Experimentally, ThOs2 (Fd-3m) has a volume of 19.04 Å³/atom (diffraction).
Task: estimate the DFT (PBEsol) result for C15 ThOs2.
Answer: cell volume per atom 18.6 Å3/atom

Task: estimate the DFT (PBE) result for orthorhombic Pb2HfTiO6 (Pmm2, orthorhombic) (+1.5% uniaxial strain along [010]).
Answer: cell volume per atom 14.0 Å3/atom